We ran HSE on CaBi2Ta2O9 [Cmc21] and found that its calculated VBM–CBM gap is 4.19 eV. When K3Ge3N5 [P-1] is calculated with HSE, the calculated VBM–CBM gap is 2.39 eV. We ran HSE on FeIrO4 [I41md] and found that its calculated VBM–CBM gap is 0.57 eV. When AgZn2GaS4 [I-42m] is calculated with HSE, the calculated VBM–CBM gap is 2.66 eV. We ran HSEsol on Tl3TaSe4 (thallium tantalum selenide) [I-43m] and found that its calculated VBM–CBM gap is 2.70 eV. When NaInO2 (sodium indate) [R-3m] is calculated with r²SCAN, the calculated VBM–CBM gap is 2.69 eV. Experiment gives NaInO2 (R-3m) a band gap of 3.9 eV (powder). We ran evGW0 on ZnAs [Pbca] and found that its calculated VBM–CBM gap is 0.93 eV. When it is measured, the band gap is 0.9 eV (diffuse reflectance). We ran HSE on Gd2SnI2 [P-3m1] and found that its calculated VBM–CBM gap is 0.22 eV. When Cu2ZnSnTe2Se2 [P1] is calculated with HSE, the calculated VBM–CBM gap is 0.76 eV. When Cu2B2Se3S [C2] is calculated with an optimally tuned hybrid with spin-orbit coupling, the calculated VBM–CBM gap is 2.50 eV. We ran HSE on HfGeO4 (hafnium germanate) [I41/amd] and found that its calculated VBM–CBM gap is 6.26 eV. When Y2Ge2O7 (yttrium pyrogermanate) [P21/c] is calculated with HSE, the calculated VBM–CBM gap is 5.89 eV. When SrCu2GeSe4 [Ama2] is calculated with DD-RSH-CAM with spin-orbit coupling, the calculated VBM–CBM gap is 2.18 eV. We ran HSE on Hf2(CN2)N2 [P-3m1] and found that its calculated VBM–CBM gap is 3.55 eV. We ran r2SCAN+rVV10 on Y4S5 [I4/m] and found that its calculated VBM–CBM gap is 0.00 eV. We ran r2SCANh on BaV4O9 [P2/c] and found that its calculated VBM–CBM gap is 1.88 eV. We ran HSE on Bi2O2Te (bismuth oxytelluride) [I4/mmm] and found that its calculated VBM–CBM gap is 0.30 eV. We ran HSE on Sr3(BO3)As [P63/mmc] and found that its calculated VBM–CBM gap is 2.81 eV. We ran r2SCAN+rVV10 on BaY2O4 (barium yttrium oxide) [Pnma] and found that its calculated VBM–CBM gap is 3.83 eV. When RbScO2 [P63/mmc] is calculated with r2SCANh, the calculated VBM–CBM gap is 4.88 eV. We ran DD-r2SCANH with spin-orbit coupling on chalcopyrite cadmium silicon arsenide and found that its calculated VBM–CBM gap is 1.46 eV. In the lab, it shows a band gap of 1.6 eV. When Sr2AsBr [R-3m] is calculated with HSE, the calculated VBM–CBM gap is 2.06 eV. When SmCuAl [P-62m] is calculated with GGA-PBEsol (remark: 4f levels left out), the calculated VBM–CBM gap is 0.00 eV. When K3EuV2O8 [P21/m] is calculated with HSE, the calculated VBM–CBM gap is 3.22 eV. We ran PBE0 on ZrSnO4 [Cmmm] and found that its calculated VBM–CBM gap is 4.71 eV. We ran HSE on TlSr2BiO6 [C2/m] and found that its calculated VBM–CBM gap is 1.03 eV. We ran HSE on InAl7Sb8 [F-43m] and found that its calculated VBM–CBM gap is 1.62 eV. We ran HSE on Zn2SiS4 [I-42m] and found that its calculated VBM–CBM gap is 3.99 eV. We ran HSE on As2S5 (arsenic pentasulfide) [Fdd2] and found that its calculated VBM–CBM gap is 2.99 eV. Measurements on As2S5 (amorphous) find an optical gap of 2.2 eV (optical absorption edge). We ran HSEsol on ScSbTe [Pnma] and found that its calculated VBM–CBM gap is 0.20 eV. When wurtzite gallium phosphide [P63mc] is calculated with HSE, the calculated VBM–CBM gap is 2.12 eV. As measured, GaP (P63mc) has a band gap of 2.19 eV (nanostructure, film, 10 K, photoluminescence excitation). When LiBiSi2O6 [C2/c] is calculated with r²SCAN, the calculated VBM–CBM gap is 4.28 eV.